{"formula": "Y₃Sb₂Te", "sg": "#164", "xc": "HSE06", "mean atomic volume [Å^3/atom]": 29}
{"formula": "KGeSb", "sg": "R3m", "xc": "r2SCAN", "mean atomic volume [Å^3/atom]": 32}
{"formula": "In3VSe4", "sg": "I-43m", "xc": "PET-OMat-S (machine-learned potential)", "mean atomic volume [Å^3/atom]": 29}
{"formula": "TiCuAl₂", "sg": "#123", "xc": "OFR2", "mean atomic volume [Å^3/atom]": 14}
{"formula": "Sc₂N", "sg": "#186", "xc": "PET-MAD-S 1.6 (machine-learned potential)", "mean atomic volume [Å^3/atom]": 16}
{"formula": "KLiZnTe₂", "sg": "#8", "xc": "PET-OMat-S+D3(BJ) (machine-learned potential)", "mean atomic volume [Å^3/atom]": 28}
{"formula": "SbAsP₆", "sg": "#146", "xc": "LDA", "mean atomic volume [Å^3/atom]": 20}
{"formula": "LaAu2B2C", "sg": "I4/mmm", "xc": "PBEsol", "mean atomic volume [Å^3/atom]": 14}
{"formula": "Zn₂SeTe", "sg": "#156", "xc": "HSE06", "mean atomic volume [Å^3/atom]": 26}
{"formula": "K2PdSe2", "sg": "Immm", "xc": "B3PW91", "mean atomic volume [Å^3/atom]": 28}
{"formula": "Al₃P₂As", "sg": "#21", "case": "external pressure of 1.5 GPa", "xc": "GFN1-xTB (tight binding)", "mean atomic volume [Å^3/atom]": 21}
{"formula": "Ba₄N₂BrI", "sg": "#166", "xc": "r2SCAN", "mean atomic volume [Å^3/atom]": 31}
{"formula": "Cu3Zn", "sg": "P63/mmc", "xc": "r2SCAN", "mean atomic volume [Å^3/atom]": 12}
{"formula": "SrCaRuH₆", "sg": "#216", "xc": "LDA", "mean atomic volume [Å^3/atom]": 11}
{"formula": "ZrZn₂Ga", "sg": "#225", "xc": "PET-OMat-S (machine-learned potential)", "mean atomic volume [Å^3/atom]": 17}
{"formula": "β-GaS", "case": "ε_[112̄0] = +1%, uniaxial", "xc": "optB88-vdW", "mean atomic volume [Å^3/atom]": 22, "measured": "unstrained GaS (P63/mmc): volume = 21.57 Å³/atom (diffraction)"}
{"formula": "ZrTiZn₁₀", "sg": "#12", "xc": "HSE06", "mean atomic volume [Å^3/atom]": 16}
{"formula": "Ta2Rh2In", "sg": "I4/mmm", "xc": "PET-OMAD-S (machine-learned potential)", "mean atomic volume [Å^3/atom]": 17}
{"formula": "CoNi₂Ga", "sg": "#123", "case": "ε_[001] = -2%, uniaxial", "xc": "rVV10", "mean atomic volume [Å^3/atom]": 12}
{"formula": "WRu", "sg": "Cmmm", "xc": "r2SCAN-L", "mean atomic volume [Å^3/atom]": 15}
{"formula": "CaMgTe₂", "sg": "#123", "xc": "PBEsol", "mean atomic volume [Å^3/atom]": 29}
{"formula": "VNb₃CN₃", "sg": "#156", "xc": "vdW-DF2", "mean atomic volume [Å^3/atom]": 11}
{"formula": "Cd₂SCl₂", "sg": "#164", "xc": "r2SCAN+D3(BJ)", "mean atomic volume [Å^3/atom]": 23}
{"formula": "Rb₂AuI", "sg": "#225", "xc": "SCAN+rVV10", "mean atomic volume [Å^3/atom]": 38}
{"formula": "HfZrSb", "sg": "#15", "xc": "r2SCAN", "mean atomic volume [Å^3/atom]": 22}
{"formula": "β-BeO", "xc": "PET-OMat-S (machine-learned potential)", "mean atomic volume [Å^3/atom]": 7, "measured": "volume = 6.97 Å³/atom (diffraction)"}
{"formula": "HfCl₃Br", "sg": "#31", "xc": "optB88-vdW", "mean atomic volume [Å^3/atom]": 30}
{"formula": "Sn₃TeSe₅", "sg": "#146", "xc": "r2SCAN+rVV10+SOC", "mean atomic volume [Å^3/atom]": 27}
{"formula": "Ti₂Sn", "sg": "#194", "xc": "HSE12", "mean atomic volume [Å^3/atom]": 18, "measured": "volume = 17.81 Å³/atom (diffraction)"}
{"formula": "Sc2Si3", "sg": "Imm2", "xc": "rSCAN", "mean atomic volume [Å^3/atom]": 18}
{"formula": "Cs₂PbCl₆", "sg": "#164", "xc": "HSE06", "mean atomic volume [Å^3/atom]": 34, "measured": "Cs2PbCl6 (Fm-3m): volume = 31.57 Å³/atom (diffraction)"}
{"formula": "Ta₃Ti₃N₄", "sg": "#99", "xc": "r2SCAN", "mean atomic volume [Å^3/atom]": 12}